Simulation summary

zinc oxide, +1.5% equibiaxial strain in (11-20); rigid-ion Morse (force field); V/N 12 Å^3/atom; vs experiment: unstrained ZnO (P63mc): volume = 11.80 Å³/atom (diffraction)
Pt₂Ni₃Cu₅ in C2/m, monoclinic, -1.5% strain applied along the [100] axis; PBE; V/N 12 Å^3/atom
cubic sodium thioantimonate; r2SCAN; formation energy -0.9 eV per atom
lead metagermanate in Pm-3m, cubic, -1% strain applied along the [001] axis; PBEsol+D3; V/N 11 Å^3/atom; vs experiment: unstrained PbGeO3 (R-3): volume = 17.08 Å³/atom (293 K, diffraction)
titanium disulfide in P6₃mc, hexagonal, in the unit cell of SnS₂; PBE+D3(BJ) (remark: doubtful: the gap is so narrow that the bands may be inverted); hole effective mass m_h* harmonically averaged over directions 0.730 m_e
WP2 in C2/m, +1.6% uniaxial strain along [010]; rev-vdW-DF2; electronic DOS in a window of about ±0.2 eV centered on the Fermi energy 0.327 states/eV per atom; ΔE vs. the undeformed cell 3.145 meV/atom; uniaxial stress (tension positive) 4.030 GPa
ordered AlP₀.₆As₀.₄ in R3m, rhombohedral, +1.5% equibiaxial strain in (0001); PBEsol; lattice parameter a 3.986 Å; lattice parameter c 47.71 Å; ρ_calc 2.866 g cm⁻³; average nearest-neighbor distance 2.396 Å; shortest P–neighbor distance in the first coordination shell 2.372 Å; maximum first-shell bond length around phosphorus 2.415 Å
Ge₂In₂O₅ in P-3m1, trigonal; rVV10 (remark: doubtful); hole effective mass m_h* harmonically averaged over directions 1.183 m_e
BiAsTa₂O₄S₄, two-dimensional crystal; HSE06 (remark: doubtful); CBM depth below vacuum 3.7 eV
YTaCu2Si4 in P4mm, +0.8% biaxial strain in the (110) plane; PBEsol; V/N 16 Å^3/atom
Zr₃NiGe₃ in C2/m, monoclinic; PBE; magnetic moment 0.0 μB/atom
molybdenum trioxide-II in P2₁/m, monoclinic; HSE06@PBE; theoretical lowest direct band-gap energy E_dir 4.362 eV; vs experiment: MoO3 (orthorhombic alpha-MoO3, Pnma): smallest direct gap = 3.2 eV (nanostructure, diffuse reflectance spectroscopy)